DFT results

- MoSi2-type Au2Al [I4/mmm]: rev-vdW-DF2 density of states within about 0.2 eV of the Fermi level 0.239 states/eV per atom, mean Fermi velocity 11.50 10⁵ m/s
- orthorhombic SrCaTa₂O₆ [#38]: SevenNet-0 (machine-learned potential) bulk modulus 129 GPa
- rhombohedral CdGeO₃ [#167], +2% equibiaxial strain in (0001): DFT-PBEsol volume 10.7 Å³/atom [measured: unstrained CdGeO3 (C2/c): volume 13.41 Å³/atom (diffraction)]
- monoclinic TiSiO₄ [#3]: DFT-PBEsol (remark: doubtful) hole mass (harmonic mean over directions) 2.054 m_e